InGaAlP3 (P3m1, No. 156); DFT-PBEsol; ρ_calc 3.844 g/cc; average nearest-neighbor distance ⟨d_NN⟩ 2.386 angstrom; length of lattice vector a 3.952 angstrom; cell parameter along the c axis 9.723 angstrom; mean bond length between the P site and its 4 nearest neighbours 2.425 angstrom
RuC2 (Pmmn); DFT-PBE; ρ_calc 7.047 g/cc; average nearest-neighbor distance ⟨d_NN⟩ 1.699 angstrom; length of lattice vector a 2.542 angstrom; length of lattice vector b 4.273 angstrom; cell parameter along the c axis 5.428 angstrom; mean bond length between the C site and its 3 nearest neighbours 1.463 angstrom
In5PAs4 (R3m); DFT-PBEsol; ρ_calc 5.428 g/cc; average nearest-neighbor distance ⟨d_NN⟩ 2.609 angstrom; length of lattice vector a 4.277 angstrom; cell parameter along the c axis 52.40 angstrom; mean bond length between the In site and its 4 nearest neighbours 2.620 angstrom
ReSSe (R3m, No. 160); rev-vdW-DF2; ρ_calc 8.794 g/cc; average nearest-neighbor distance ⟨d_NN⟩ 2.448 angstrom; length of lattice vector a 3.156 angstrom; mean bond length between the Re site and its 6 nearest neighbours 2.484 angstrom
Sr2ZrHfO6 (Pmm2, No. 25); DFT-PBEsol; ρ_calc 6.406 g/cc; average nearest-neighbor distance ⟨d_NN⟩ 2.162 angstrom; length of lattice vector a 4.106 angstrom; length of lattice vector b 8.217 angstrom; cell parameter along the c axis 4.156 angstrom; mean bond length between the Hf site and its 5 nearest neighbours 2.048 angstrom
rhombohedral LaFeO3 (R-3c, No. 167); DFT-PBE; ρ_calc 6.853 g/cc; average nearest-neighbor distance ⟨d_NN⟩ 2.067 angstrom; length of lattice vector a 5.535 angstrom; cell parameter along the c axis 13.30 angstrom; mean bond length between the Fe site and its 6 nearest neighbours 1.969 angstrom [measured: LaFeO3 (orthorhombic perovskite, Pbnm setting, Pnma): density = 6.656 g/cm³ (X-ray density)]
Heusler AlTaRu2 (Fm-3m); DFT-PBE; ρ_calc 11.52 g/cc; average nearest-neighbor distance ⟨d_NN⟩ 2.677 angstrom; length of lattice vector a 6.183 angstrom; mean bond length between the Al site and its 8 nearest neighbours 2.677 angstrom [measured: a = 6.13 Å (powder X-ray diffraction)]
WCrO6 (P4cc); DFT-PBEsol; ρ_calc 5.567 g/cc; average nearest-neighbor distance ⟨d_NN⟩ 1.730 angstrom; length of lattice vector a 4.968 angstrom; cell parameter along the c axis 8.019 angstrom; mean bond length between the Cr site and its 5 nearest neighbours 1.746 angstrom
ZrTi2O6 (C222, No. 21); DFT-PBEsol; ρ_calc 2.441 g/cc; average nearest-neighbor distance ⟨d_NN⟩ 1.824 angstrom; length of lattice vector a 5.777 angstrom; length of lattice vector b 10.34 angstrom; cell parameter along the c axis 6.449 angstrom; mean bond length between the Ti site and its 4 nearest neighbours 1.809 angstrom [measured: ZrTi2O6 (srilankite, Pbcn): density = 4.77 g/cm³]
YCo6Ge6 (P6/mmm, No. 191); DFT-PBE; ρ_calc 8.249 g/cc; average nearest-neighbor distance ⟨d_NN⟩ 2.466 angstrom; length of lattice vector a 5.100 angstrom; cell parameter along the c axis 7.849 angstrom; mean bond length between the Y site and its 20 nearest neighbours 3.088 angstrom
Be3CdS3Se (R3m, No. 160); DFT-PBEsol; ρ_calc 3.825 g/cc; average nearest-neighbor distance ⟨d_NN⟩ 2.168 angstrom; length of lattice vector a 3.589 angstrom; cell parameter along the c axis 36.73 angstrom; mean bond length between the Cd site and its 4 nearest neighbours 2.519 angstrom
fluorite-type MgF2 (Fm-3m); DFT-PBEsol; ρ_calc 3.467 g/cc; average nearest-neighbor distance ⟨d_NN⟩ 2.132 angstrom; length of lattice vector a 4.924 angstrom; mean bond length between the Mg site and its 8 nearest neighbours 2.132 angstrom [measured: MgF2 (sellaite, P42/mnm): density = 3.148 g/cm³ (artificial material)]